Simulation summary

Mg$_{3}$P$_{2}$ [R$\bar{3}$c, no. 167] was studied in r2SCAN, where its volume equals 20.8 Å³/atom. Measurements on Mg3P2 (Pn-3m) find a volume of 20.75 Å³/atom (diffraction).

Within r2SCAN, Zr4CoCu [P4/mmm] is found to have a volume of 19.0 Å³/atom.

Within r2SCAN, Zn$_{4}$Cu$_{4}$Pt [I4/mmm, no. 139] is found to have a volume of 12.8 Å³/atom.

PdAg$_{2}$LiBr$_{6}$ [P1, no. 1] was studied in r2SCAN+rVV10, where its volume equals 25.8 Å³/atom.

RaTe$_{2}$ [I4/mcm, no. 140] was studied in r2SCAN+rVV10, where its volume equals 41.3 Å³/atom.

Y4AlGe8 [Pmm2] was studied in r2SCAN, where its volume equals 21.0 Å³/atom.

Within r2SCAN+rVV10, La$_{6}$GeAs$_{3}$Cl$_{2}$ [C2/m, no. 12] is found to have a volume of 28.5 Å³/atom.

Pt$_{4}$Pd$_{3}$Ti [I4/mmm, no. 139] was studied in r2SCAN, where its volume equals 15.0 Å³/atom.

NbKS$_{3}$ [P2$_{1}$/m, no. 11] was studied in r2SCAN+rVV10, where its volume equals 25.6 Å³/atom.

LiBi2IrO6 [P21/c] was studied in r2SCAN, where its volume equals 12.7 Å³/atom.

CuCoMg [Imma, no. 74] was studied in r2SCAN, where its volume equals 13.8 Å³/atom.

SbTe [Imm2, no. 44] was studied in r2SCAN+rVV10, where its volume equals 33.7 Å³/atom.

Cu$_{2}$AsSe$_{4}$ [P$\bar{4}$2m, no. 111] was studied in r2SCAN, where its volume equals 22.7 Å³/atom.

Within r2SCAN+rVV10, C$_{7}$H$_{12}$O$_{10}$PbS [P$\bar{1}$, no. 2] is found to have a volume of 9.5 Å³/atom.

Ni$_{2}$Hf$_{6}$N [C2/m, no. 12] was studied in r2SCAN, where its volume equals 17.2 Å³/atom.

Within r2SCAN+rVV10, MgY$_{6}$Se$_{8}$ [Fm$\bar{3}$m, no. 225] is found to have a volume of 24.8 Å³/atom.

La2MgPd3Al4 [P-4m2] was studied in r2SCAN, where its volume equals 20.6 Å³/atom.

MnCa$_{5}$P$_{4}$ [Cm, no. 8] was studied in r2SCAN, where its volume equals 24.2 Å³/atom.

Al$_{4}$GaIr$_{3}$La$_{2}$ [P$\bar{4}$m2, no. 115] was studied in r2SCAN, where its volume equals 19.2 Å³/atom.

Within r2SCAN, AgRhS2 [P3m1] is found to have a volume of 18.1 Å³/atom.

C26H32Cl4N4O2Pt [P-1] was studied in r2SCAN+rVV10, where its volume equals 9.9 Å³/atom.

Within r2SCAN, GaPt$_{4}$Y [Cmcm, no. 63] is found to have a volume of 17.2 Å³/atom.

InPd$_{2}$Y$_{2}$ [Immm, no. 71] was studied in r2SCAN, where its volume equals 22.1 Å³/atom.

InAs$_{2}$Se$_{6}$ [C2/c, no. 15] was studied in r2SCAN+rVV10, where its volume equals 30.6 Å³/atom.

Within r2SCAN, YAs$_{3}$O$_{9}$ [Cc, no. 9] is found to have a volume of 16.3 Å³/atom.

Within r2SCAN, AgMoO$_{6}$As [P2$_{1}$2$_{1}$2$_{1}$, no. 19] is found to have a volume of 13.7 Å³/atom.

Within r2SCAN, AgBiW2O8 [I-4] is found to have a volume of 13.5 Å³/atom.

Within r2SCAN, Sr2MgAu7 [P-4m2] is found to have a volume of 22.5 Å³/atom.

Sn$_{4}$IrRh$_{2}$ [C2/m, no. 12] was studied in r2SCAN, where its volume equals 21.1 Å³/atom.

Within r2SCAN, Zn$_{7}$PtLa$_{2}$ [P$\bar{4}$m2, no. 115] is found to have a volume of 19.3 Å³/atom.

Within r2SCAN, PtIrSb$_{4}$ [P2$_{1}$/c, no. 14] is found to have a volume of 22.6 Å³/atom.

La$_{4}$CaAs$_{5}$ [Immm, no. 71] was studied in r2SCAN+rVV10, where its volume equals 29.0 Å³/atom.